First-principles data

- Au₃Ca₅ (I4/mcm): r2SCAN+rVV10 bulk elastic modulus 43 GPa
- CrB-type scandium monosilicide: GGA-PBEsol bulk elastic modulus 109 GPa
- monoclinic NbTe2 (C2/m): r2SCAN+rVV10 bulk elastic modulus 41 GPa
- ScCu₂YTe₄ (P2/m): r2SCAN+rVV10 bulk elastic modulus 50 GPa
- wurtz-stannite Ag2HgGeS4 (Pmn21): r2SCAN+rVV10 bulk elastic modulus 62 GPa
- AgAsSe (Pnma): r²SCAN bulk elastic modulus 48 GPa
- ZnNi₃La₂Si₄ (P-4m2): r²SCAN bulk elastic modulus 123 GPa
- Sn₂Bi₂S₅ (P-3m1): r2SCAN+rVV10 bulk elastic modulus 41 GPa
- CdZn4Se4S (Imm2): r²SCAN bulk elastic modulus 64 GPa
- ZnZr₂N (Cmcm): r²SCAN bulk elastic modulus 150 GPa
- zinc silicon phosphide (P-4m2): r²SCAN bulk elastic modulus 94 GPa; vs measured: ZnSiP2 (I-42d): bulk modulus 97.5 GPa (powder)
- CuPdCa₂ (P2₁/m): r²SCAN bulk elastic modulus 46 GPa
- Sr2As2O7 (C2/m): r²SCAN bulk elastic modulus 74 GPa
- scheelite calcium tungstate: r2SCAN+rVV10 bulk elastic modulus 90 GPa; vs measured: bulk modulus 74 GPa (scheelite, powder, ADXRD in diamond-anvil cell)
- Zr3SbN (Cmcm): r²SCAN bulk elastic modulus 150 GPa
- double perovskite barium indium tantalate: r2SCAN+rVV10 bulk elastic modulus 165 GPa
- TiK₂TeS₂ (Cmcm): r2SCAN+rVV10 bulk elastic modulus 27 GPa
- Li3NiFe4O8 (P1): r2SCAN+U bulk elastic modulus 152 GPa
- Sn₄AuCs₃ (Pmmn): r²SCAN bulk elastic modulus 15 GPa
- Mg₄Te₃Se (P-4m2): r2SCAN+rVV10 bulk elastic modulus 41 GPa
- NiAs-type nickel bismuthide: r²SCAN bulk elastic modulus 102 GPa
- MgPt8 (I4/mmm): r²SCAN bulk elastic modulus 243 GPa
- sodium manganese dioxide (Pmmn): r2SCAN+U bulk elastic modulus 104 GPa
- zinc blende magnesium telluride: r2SCAN+rVV10 bulk elastic modulus 39 GPa